rhombohedral BGaNSb [#160] (at a pressure of 9 GPa) was studied in GGA-PBE, where its V/N equals 14.6 A^3/atom.

Within r²SCAN, cubic Br₆Cs₃Y [#225] is found to have a conduction-band effective mass of 0.41 m₀.

cubic CoCrFeSi [#216] was studied in GGA-PBE (remark: doubtful), where its V/N equals 11.3 A^3/atom.

Within r²SCAN, cubic BN [#216] (at a pressure of 3 GPa) is found to have a mean electronic dielectric constant ε∞ of 4.447, an orientationally averaged refractive index in the long-wavelength limit of 2.109 and a signed birefringence (nε − nω) of 0.000. Experimentally, BN (hexagonal layered (hBN), P63/mmc) at ambient pressure has a size of the birefringence of 0.9 (single crystal, at 250 nm, optically negative, imaging spectroscopic ellipsometry). Experimentally, BN (zincblende, F-43m) at ambient pressure has an electronic permittivity of 4.5 and a refractive index of 2.117 (nominally at 540-590 nm).

trigonal HfReS₂Se₂ [#156] (in the unit cell of MoReS₂Se₂) was studied in PBE+D3(BJ), where its average nearest-neighbor distance equals 2.483 Å and its avg. NN distance at the Hf site (6 neighbors) equals 2.567 Å.

Within r²SCAN, tetragonal AgGa₂Hf [#123] (+3% (001) biaxial strain, out-of-plane dimension fixed) is found to have a density of states N(E) averaged over approximately EF ± 0.2 eV of 0.317 states/eV per atom, a Fermi velocity averaged over the Fermi surface of 7.395 10⁵ m/s and a mean in-plane stress (negative in compression) of 6.890 GPa.

Within r²SCAN, monoclinic Fe₂MnNi₃ [#12] ((100)-plane biaxial strain: -1.5%) is found to have a density of states N(E) averaged over approximately EF ± 0.4 eV of 0.628 states/eV per atom, a DOS spin polarization near EF of -44.58 % and a largest atomic spin magnetic moment of 3.339 Bohr magnetons.

tetragonal C₂TaTi [#123] was studied in GGA-PBE, where its B0 equals 291 GPa.

trigonal InMn₂O₆Sc [#164] was studied in GGA-PBEsol, where its mass density equals 5.427 g/cc, its average nearest-neighbor distance equals 1.957 Å, its unit cell dimension a equals 3.350 Å, its c-axis length equals 11.51 Å and its avg. NN distance at the In site (6 neighbors) equals 2.193 Å.

Within BLYP, V2CO [P-6m2] (remark: doubtful: it includes the strain energy of another functional's geometry) is found to have an E_form of -1.23 eV atom⁻¹.

MgTl2C2 [P-3m1] was studied in PET-OMAD-S (machine-learned potential), where its E_form equals 1.26 eV atom⁻¹.

2H-Si₀.₅Ge₀.₅ (-3.6% strain applied along the [0001] axis) was studied in LDA, where its strain energy equals 17.34 meV atom⁻¹ and its uniaxial stress (tension positive) equals -7.622 GPa.